First-principles data

Task: estimate the PET-OMAD-S (machine-learned potential) result for Cs2Sb2STe2Se in P1.
Answer: volume 40.7 Å^3/atom

Q: What does PBEsol+DMFT give for MgVGe in P4/nmm?
A: The largest paramagnetic-state d-shell local moment at long times is 0.332 Bohr magnetons, the highest instantaneous on-site magnetic moment of the d electrons is 1.931 Bohr magnetons and the quasiparticle mass enhancement 1/Z is 1.382.

Q: What does BLYP give for Cd3ZnS3Te in R3m?
A: The lowest q = 0 optical phonon frequency ν_opt (minus sign if imaginary) is 42.94 cm⁻¹.

Task: estimate the DFT-HSE06 result for BaMg2O3 in Immm.
Answer: formation energy per atom -2.72 eV atom⁻¹

Task: estimate the MACE-MPA-0 (machine-learned potential) result for Ta2WSiC4 in P3m1 ((0001)-plane biaxial strain: -0.8%).
Answer: lowest q = 0 optical phonon frequency ν_opt (minus sign if imaginary) 44.45 cm⁻¹

Task: estimate the DFT-HSE06 result for Zr2PdAuCu2In2 in P-4m2.
Answer: computed band gap 0.00 eV

Task: estimate the DFT-HSE06 result for inverse spinel ferrosoferric oxide (uniaxial strain ∥ [001]: -3%).
Answer: density of electronic states g(E) within roughly 0.4 eV on either side of the Fermi level 0.144 states/eV per atom, spin polarization around the Fermi energy -100 %, max. atomic spin moment m_s 4.010 Bohr magnetons, energy relative to the unstrained structure 1.531 meV per atom and uniaxial stress σ (positive in tension) -4.569 GPa
In experiments on unstrained Fe3O4 (Fd-3m), the ordered moment is 3.6 μB (single crystal, for Fe, 298 K, B (octahedral) site, possibly 1.2% Ti, room temperature uncertain).

Q: What does DFT-PBEsol give for Sc3AlN in P63/mmc (remark: doubtful)?
A: The intrinsic resistivity at 300 K is 52.2 μΩ-cm.
In the lab, Sc3AlN (Pm-3m) shows a resistivity of 41.2 μΩ cm (single crystal, film, 295 K).

Q: What does DFT-PBEsol give for ScGaAlN3 in P3m1?
A: The CBM effective mass is 0.46 m0.

Q: What does DFT-HSE06 give for Cd2HgMgSe4 in Pmm2?
A: The density ρ is 5.591 g/cm^3, the mean nearest-neighbour (NN) spacing is 2.622 angstrom, the lattice parameter a is 4.325 angstrom, the lattice constant b is 8.617 angstrom, the lattice parameter c is 6.100 angstrom and the mean Se-site bond distance (CN = 4) is 2.644 angstrom.

Q: What does DFT (LDA) give for ordered Sr0.5Ca0.5Cd in Fm-3m?
A: The density of electronic states g(E) within roughly 0.2 eV on either side of the Fermi level is 0.665 states/eV per atom and the mean magnitude of the group velocity on the Fermi surface is 5.653 10⁵ m/s.

Task: estimate the HSE12s result for SnW4S3Se7 in P3m1.
Answer: computed band gap 0.00 eV

Task: estimate the SG4 result for AlB2 (aluminium diboride) in P6/mmm (uniaxially strained by +2.4% along [11-20], zero transverse strain) (remark: doubtful; without LO-TO splitting).
Answer: highest phonon wavenumber at q = 0 (without LO–TO splitting) 965 cm⁻¹
In the lab, unstrained AlB2 (hexagonal AlB2-type, P6/mmm) shows a highest zone-centre phonon of 980 cm⁻¹ (Raman scattering).

Task: estimate the HSE06+D3(BJ) result for ZrGeS3Se in Cmc21.
Answer: computed band gap 1.14 eV

Task: estimate the DFT-PBEsol result for NiPtAl2 in Fm-3m.
Answer: formation energy per atom -0.83 eV atom⁻¹

Task: estimate the PET-OMat-S (machine-learned potential) result for Ti2IrSi3 in P4/mmm.
Answer: G_H 33.09 GPa, VRH Young's modulus 92.84 GPa, elastic tensor component C11 260.2 GPa, elastic tensor component C12 77.74 GPa, elastic tensor component C13 129.0 GPa and elastic tensor component C33 246.1 GPa

Task: estimate the DFT-PBEsol result for BaSbAs in P3m1 (remark: without LO-TO splitting).
Answer: highest phonon wavenumber at q = 0 (without LO–TO splitting) 114 cm⁻¹

Q: What does DFT-r2SCAN give for ordered Mg0.2Cd0.8O in I-4?
A: The formation energy per atom is -1.50 eV atom⁻¹.

Q: What does DFT-r2SCAN give for BaAg2Si2 in I4/mmm?
A: The lowest q = 0 optical phonon frequency ν_opt (minus sign if imaginary) is 66.37 cm⁻¹.

Task: estimate the DFT-r2SCAN result for NbRuCuAl in F-43m.
Answer: lowest q = 0 optical phonon frequency ν_opt (minus sign if imaginary) 125.7 cm⁻¹

Task: estimate the r2SCAN+D3(BJ) result for LaPdZn2Al in Imm2.
Answer: formation energy per atom -0.57 eV atom⁻¹

Q: What does DFT-HSE06 give for In2H2I3Br in Fmm2?
A: The computed band gap is 1.67 eV.

Task: estimate the DFT-HSE06 result for WCo in Pmma ((001)-plane biaxial strain: +1.5%) (remark: without LO-TO splitting).
Answer: highest phonon wavenumber at q = 0 (without LO–TO splitting) 262 cm⁻¹

Task: estimate the PBEsol+SOC result for Ti4NbCu3 in P4/mmm.
Answer: magnetic moment per atom 0.25 μB/atom

Task: estimate the r2SCAN+D3(BJ) result for ZrSnPtS6 in P3m1 (shear strain of +1.5% between the [1-100] and [0001] directions).
Answer: mean nearest-neighbour (NN) spacing 2.504 angstrom, shortest Pt–neighbor distance in the first coordination shell 2.403 angstrom and maximum distance from Pt to its first-shell neighbors 2.405 angstrom

Q: What does rVV10 give for Ti2SnSSe5 in P3m1?
A: The lowest q = 0 optical phonon frequency ν_opt (minus sign if imaginary) is 18.30 cm⁻¹.

Q: What does DFT-PBEsol give for CoNiCu2 in I-4m2?
A: The elastic tensor component C12 is 169.4 GPa, the elastic tensor component C13 is 170.9 GPa, the elastic tensor component C33 is 254.4 GPa, the elastic tensor component C44 is 118.9 GPa, the max. atomic spin moment m_s is 1.559 Bohr magnetons and the ν_H is 0.327.

Q: What does DFT-PBEsol give for InGa3P3Sb in P3m1?
A: The lowest q = 0 optical phonon frequency ν_opt (minus sign if imaginary) is 40.66 cm⁻¹.

Q: What does DFT-PBEsol give for TiNbC2 in P-6m2 (remark: without LO-TO splitting)?
A: The highest phonon wavenumber at q = 0 (without LO–TO splitting) is 666 cm⁻¹.

Task: estimate the r2SCAN0 result for MgCdSeS in Pmm2.
Answer: computed band gap 2.66 eV

Q: What does TPSS give for MnWV4 in F-43m?
A: The density of electronic states g(E) within roughly 0.2 eV on either side of the Fermi level is 0.853 states/eV per atom, the spin polarization around the Fermi energy is 63.96 % and the max. atomic spin moment m_s is 2.865 Bohr magnetons.

Q: What does DFT-PBEsol give for NbPd3 in Fmmm?
A: The computed band gap is 0.00 eV.